- Hf3TiO8 [P-4m2], lattice parameters set to Hf3ZrO8 values: PBEsol lowest zone-center optical phonon frequency (negative if imaginary) -177.1 cm-1, mean clamped-ion dielectric constant 5.981
- Mo2CoS4 [C2/m], under biaxial strain of +1% in the (010) plane: PBE volume 15.5 A^3/atom; vs experimental value: unstrained Mo2CoS4 (C2/m): volume = 15.82 Å³/atom (diffraction)